PZO (PbZrO3) (space group Pbam) was studied in DFT-HSE06, where its calculated band gap equals 3.92 eV.
CuNiRh4 (space group P3m1) was studied in PET-OMat-S (machine-learned potential), where its elastic constant C44 equals 62.46 GPa, its Poisson's ratio (Hill average) equals 0.321, its longitudinal speed of sound in a polycrystal equals 5.410 km/s, its transverse speed of sound in a polycrystal equals 2.780 km/s and its elastic Debye temperature equals 390.5 K.
GaIn3Ag4Ba2 (space group P-4m2) (uniaxially strained by +0.5% along [110]) was studied in MACE-MPA-0 (machine-learned potential), where its volume equals 27.3 Å³ per atom.
Within HSEsol, TiCu2Al (space group P63/mmc) is found to have a density of states within about 0.2 eV of the Fermi level of 0.253 states/eV per atom.
MoNi4 (space group I4/m) (+0.75% uniaxial strain along [110]) was studied in DFT-r2SCAN, where its volume equals 11.4 Å³ per atom. Measurements on unstrained MoNi4 (I4/m) find a volume of 11.66 Å³/atom (diffraction).
Within DFT-PBEsol, B8 barium oxide (-3% equibiaxial strain in (10-10), other strain components zero) (remark: doubtful: two programs disagree under PBEsol) is found to have a hole mass (harmonic mean over directions) of 0.851 m_e.
CaAsO3 (space group R-3) was studied in SevenNet-l3i5+D3(BJ) (machine-learned potential), where its elastic constant C11 equals 248.4 GPa, its elastic constant C12 equals 137.1 GPa, its elastic constant C13 equals 87.13 GPa, its elastic constant C33 equals 217.0 GPa and its elastic constant C44 equals -12.95 GPa.
TaZrSrBaO6 (space group P4/nmm) ([001]–[110] shear strain: +0.75%) was studied in DFT-HSE06, where its density of states within about 0.4 eV of the Fermi level equals 0.173 states/eV per atom, its energy relative to the unstrained cell equals 0.179 meV/atom and its shear stress equals 0.540 GPa.
PdPtCoFe (space group Pmmm) was studied in DFT-PBEsol, where its density of states within about 0.2 eV of the Fermi level equals 0.749 states/eV per atom, its mean Fermi velocity equals 3.495 10⁵ m/s, its spin polarisation near the Fermi level equals -51.88 %, its largest spin moment on one atom equals 2.985 μB and its orbital moment of the most magnetic element equals 0.060 μB.
Within HSE06+BSE, Al6GaBN8 (space group P3m1) is found to have a refractive index at 589 nm with excitons of 2.266.
Rh8Ge (space group I4/mmm) (+3% equibiaxial strain in (110), other strain components zero) was studied in r2SCAN+rVV10, where its density of states within about 0.2 eV of the Fermi level equals 1.523 states/eV per atom.
Within DFT-r2SCAN, ordered Cd0.75Hg0.25Se (space group Amm2) is found to have a calculated band gap of 0.49 eV.
YbLiTe2 (space group Imma) was studied in PET-OMat-S (machine-learned potential), where its transverse speed of sound in a polycrystal equals 1.927 km/s and its elastic Debye temperature equals 210.0 K.
Within DFT-PBEsol, CdSnMg2Te4 (space group I-4) (remark: without LO-TO splitting) is found to have a top optical phonon of 248 cm⁻¹.
Within EAM (force field), CuAgNi6 (space group C2/m) is found to have a bulk modulus of 129 GPa.
Within DFT-PBEsol, CuMgBa6 (space group I4/mmm) is found to have a lowest optical phonon at the zone centre (negative if imaginary) of 33.15 cm⁻¹.
C8H26Al2N4 (space group P-1) was studied in HSE06+D3(BJ), where its calculated band gap equals 4.97 eV.
β-NaFeO2-type magnesium silicon nitride was studied in DFT-HSE06, where its longest distance from Mg to its first shell of neighbours equals 2.120 Å.
Within HISS, Cu6AuSn (space group P-6m2) is found to have a calculated band gap of 0.00 eV.
IrRu8 (space group I4/mmm) was studied in DFT-r2SCAN, where its density equals 13.56 g/cm³, its mean distance to the nearest neighbour equals 2.668 Å, its lattice constant a equals 8.041 Å, its lattice constant c equals 3.792 Å and its mean distance from the Ru site to its 12 nearest neighbours equals 2.680 Å.
Within WC, Fe5CoRh2 (space group I4/mmm) (-2.25% biaxial strain in the (001) plane) is found to have a net moment of 2.18 μB per atom.
Within MS2, Sn7Ge4Pb (space group P3m1) is found to have a density of states within about 0.4 eV of the Fermi level of 0.103 states/eV per atom.
CdZnSr4Si4O2S12 (space group P-4) (uniaxially strained by +3% along [100]) was studied in DFT-HSE06, where its mean electron mass equals 0.36 electron masses.
Within DFT-HSE06, ZrLi2Rb2S4 (space group P1) is found to have a calculated band gap of 1.66 eV.